Computed values

formula  space group  system  theory  result  experiment
Ag$_{3}$Sb  Pmmn  Pb substitutional on Ag (Pb$_\text{Ag}$) (site 1 of 2), 16.7% Pb  DFT (PBEsol)  a 4.584 Å; lattice parameter b 6.880 Å; c lattice constant 5.347 Å; average bond length at the dopant site (12 nearest neighbors) 3.296 Å; ΔV/V (per-atom volumes) 13.17 %  -
MnN$_{2}$Si  Pna2$_{1}$  -  DFT (r2SCAN)  a 5.235 Å; lattice parameter b 6.445 Å; c lattice constant 5.074 Å  a = 5.266, b = 6.519, c = 5.073 Å (orthorhombic wurtzite-derived (beta-NaFeO2 type), 295 K, Pna21 setting, synchrotron powder XRD, on the paper's own axes)
HgSTeZn  R3m  Al substitutional on Hg (Al$_\text{Hg}$), 1 in 7  DFT (r2SCAN)  a 4.274 Å; c lattice constant 20.54 Å; average bond length at the dopant site (4 nearest neighbors) 2.391 Å; ΔV/V (per-atom volumes) -0.548 %  -
GeN$_{4}$Si$_{2}$  I-42d  Al substitutional on Ge (Al$_\text{Ge}$), 1 in 4  DFT (PBE)  a 6.584 Å; c lattice constant 6.685 Å; average bond length at the dopant site (4 nearest neighbors) 1.878 Å; ΔV/V (per-atom volumes) 0.088 %  -
CoFe$_{3}$  Cmmm  -  DFT (PBEsol)  a 2.796 Å; lattice parameter b 3.976 Å; c lattice constant 7.938 Å; density 8.524 g/cc; average nearest-neighbour interatomic distance 2.419 Å; minimum distance between any two atoms 2.415 Å  -
AlInPSb  R3m  -  DFT (PBEsol)  a 4.212 Å; c lattice constant 21.07 Å; density 4.534 g/cc; average nearest-neighbour interatomic distance 2.553 Å; minimum distance between any two atoms 2.509 Å  -
zincblende GaN  F-43m  Si substitutional on Ga (Si$_\text{Ga}$), 1 in 16  DFT (PBEsol)  a 4.495 Å; average bond length at the dopant site (4 nearest neighbors) 1.787 Å; ΔV/V (per-atom volumes) -0.157 %  -
GeO$_{4}$Sn  Pmn2$_{1}$  -  DFT (PBEsol)  a 3.066 Å; lattice parameter b 9.231 Å; c lattice constant 4.576 Å; density 6.548 g/cc; average nearest-neighbour interatomic distance 1.941 Å; minimum distance between any two atoms 1.885 Å  -